{"formula": "ordered InAs0.5Sb0.5", "sg": "Pm", "case": "neutral indium vacancy (V_In) (site 6 of 6), 24-atom simulation cell, with respect to the elemental phases", "xc": "MACE-MPA-0 (machine-learned potential)", "E_f [eV]": 1.9}
{"formula": "Zn3SSeTe", "sg": "Imm2", "case": "(100) surface, 6.1 Å film", "xc": "rVV10", "remark": "doubtful: it includes the strain energy of another functional's geometry", "surface energy σ [J/m2]": 0.5}
{"formula": "In2Al3As5", "sg": "Cm", "case": "(010) surface, 6.2 Å film", "xc": "r²SCAN+rVV10", "surface energy σ [J/m2]": 0.9}
{"formula": "ordered In0.5Ga0.25Al0.25P", "sg": "Pc", "case": "neutral phosphorus vacancy (V_P) (next to 1 Al, 2 Ga and 1 In), calculated in a cell of 32 atoms", "xc": "DFT (PBEsol)", "remark": "doubtful", "net spin magnetization integrated over the cell [μB]": 0.162, "largest local magnetic moment (spin contribution) [μB]": 0.016}
{"formula": "IrCu8", "sg": "I4/mmm", "case": "(110) surface, 10.8 Å film", "xc": "DFT (PBEsol)", "vacuum work function [eV]": 4.6}
{"formula": "IrAl2", "sg": "P-62m", "case": "(10-10) surface plane, slab thickness = 12.3 Å", "xc": "HISS", "vacuum work function [eV]": 4.8}
{"formula": "Ir2Rh", "sg": "Immm", "case": "substitutional iron on the rhodium site (Fe_Rh), site fraction 1/9", "xc": "DFT (PBEsol)", "remark": "doubtful", "net spin magnetization integrated over the cell [μB]": 1.685}
{"formula": "Pt2PdGe", "sg": "Fmmm", "case": "neutral Pd vacancy, 32-atom cell", "xc": "r2SCAN meta-GGA", "mean outward relaxation of the nearest neighbours around the defect [Å]": -0.069, "largest atomic shift in the host crystal [Å]": 0.229}
{"formula": "ordered Cd0.2Hg0.8Te", "sg": "I-4", "case": "substitutional arsenic on the tellurium site (As_Te) (next to 4 Hg), site fraction 1/15", "xc": "PET-OMat-S (machine-learned potential)", "ΔE_sub [eV]": 0.8}
{"formula": "Sc3AsSeS", "sg": "Imm2", "xc": "DFT (PBEsol)", "V/N [Å^3/atom]": 19}
{"formula": "K2BC3N3", "sg": "Fdd2", "case": "O substituting for N (5-fold site), 1 in 12", "xc": "DFT (PBEsol)", "ΔE_sub [eV]": -0.7}
{"formula": "zeta-Fe2N-type CV2", "case": "(001) surface plane, slab thickness = 12.5 Å", "xc": "r²SCAN+D3(BJ)", "calculated band gap [eV]": 0.0, "observed": "bulk VC0.5 (alloy, orthorhombic, Pbcn): band gap = 0 eV (a metal, no gap)"}
{"formula": "Sc2Ni4GaGe3", "sg": "P-4m2", "xc": "r²SCAN-L", "D(E) averaged from about 0.4 eV below to about 0.4 eV above EF [states/eV per atom]": 0.608}
{"formula": "rubidium tin trichloride", "sg": "R-3", "case": "neutral tin on the chlorine site (Sn_Cl), calculated in a cell of 30 atoms", "xc": "DFT (PBEsol)", "net spin magnetization integrated over the cell [μB]": 1, "largest local magnetic moment (spin contribution) [μB]": 0.312}
{"formula": "HfZr5N6", "sg": "P-6m2", "case": "substitutional molybdenum on the zirconium site (Mo_Zr) (site 1 of 3), site fraction 1/20", "xc": "HSE06 hybrid DFT", "ΔE_sub [eV]": 3.3}
{"formula": "Y2CBr2", "sg": "R-3m", "xc": "HSE06+D3", "me* [m_0]": 0.54}
{"formula": "Ba2MnSi3", "sg": "Fmmm", "xc": "DFT (PBEsol)", "V/N [Å^3/atom]": 25}
{"formula": "Nb3V2N5", "sg": "P-6m2", "case": "As substituting for N (next to 3 Nb and 3 V), 1 in 20", "xc": "HSE06 hybrid DFT", "D(E) averaged from about 0.4 eV below to about 0.4 eV above EF [states/eV per atom]": 0.079}
{"formula": "thortveitite-type scandium pyrogermanate", "case": "(110) surface plane, slab thickness = 15.4 Å", "xc": "DFT (PBEsol)", "E_vac − E_VBM [eV]": 7.3}
{"formula": "Ga3As2Sb", "sg": "Cmc21", "case": "(110) surface plane, slab thickness = 12.1 Å", "xc": "HISS+SOC", "calculated minimum direct band gap [eV]": 1.804}
{"formula": "Sn2GeTe2Se2", "sg": "C2/m", "xc": "HISS+SOC", "calculated band gap [eV]": 0.0}
{"formula": "YIrGa", "sg": "Pnma", "case": "(001) surface plane, slab thickness = 7.7 Å", "xc": "r²SCAN+SOC", "D(E) averaged from about 0.2 eV below to about 0.2 eV above EF [states/eV per atom]": 0.777}
{"formula": "In2W3O12", "sg": "Pbcn", "case": "(100) surface, 13.5 Å film", "xc": "optB86b-vdW", "electron affinity [eV]": 4.4}
{"formula": "MoPt", "sg": "P4/mmm", "case": "(101) surface plane, slab thickness = 11.3 Å", "xc": "LDA (VWN)", "D(E) averaged from about 0.2 eV below to about 0.2 eV above EF [states/eV per atom]": 1.067}
{"formula": "Ir3Zn2", "sg": "R-3m", "case": "(10-11) surface plane, slab thickness = 9.4 Å", "xc": "SOGGA", "remark": "doubtful: it includes the strain energy of another functional's geometry", "surface energy σ [J/m2]": 2.7}
{"formula": "Y4ScS4", "sg": "I4/m", "case": "substitutional indium on the scandium site (In_Sc), site fraction 1/4", "xc": "BEEF-vdW", "D(E) averaged from about 0.4 eV below to about 0.4 eV above EF [states/eV per atom]": 0.544}
{"formula": "Sc3As2", "sg": "Pnma", "case": "(010) surface, 5.8 Å film", "xc": "HSE06 hybrid DFT", "D(E) averaged from about 0.2 eV below to about 0.2 eV above EF [states/eV per atom]": 0.662}
{"formula": "Ba2WO5", "sg": "Pnma", "xc": "mTASK", "calculated largest gap near EF [eV]": 3.824, "calculated ε(lowest unoccupied) − ε(highest occupied) [eV]": 3.824, "observed": "band gap = 3.9 eV (powder, UV-vis diffuse reflectance)"}
{"formula": "NbAu2", "sg": "I4/mmm", "case": "(001) surface plane, slab thickness = 18.1 Å", "xc": "r2SCAN meta-GGA", "mean distance to the closest neighbouring atom [Å]": 2.862, "slab thickness d between the centres of the outermost atoms [Å]": 16.27, "shortest interatomic distance [Å]": 2.850}
{"formula": "NbIrCo", "sg": "P63/mmc", "xc": "r²SCAN+rVV10", "remark": "doubtful: it includes the strain energy of another functional's geometry", "E_form [eV atom⁻¹]": -0.4}
{"formula": "MgPb4S4Se", "sg": "Imm2", "case": "(100) surface plane, slab thickness = 4.1 Å", "xc": "revTPSS", "electron affinity [eV]": 2.8}
{"formula": "Sc3Ir2CoSn3", "sg": "P-62m", "xc": "PBEsol+DMFT", "maximum PM-phase persistent d-shell moment [μB]": 0.324, "largest unscreened (instantaneous) d-shell local moment [μB]": 1.374}